PBEsol predicts that orthorhombic perovskite barium titanium oxide (+3% uniaxial strain along [010]) has a cell volume per atom of 13 Å³/atom. In the lab, unstrained BaTiO3 (Amm2) shows a volume of 12.85 Å³/atom (diffraction).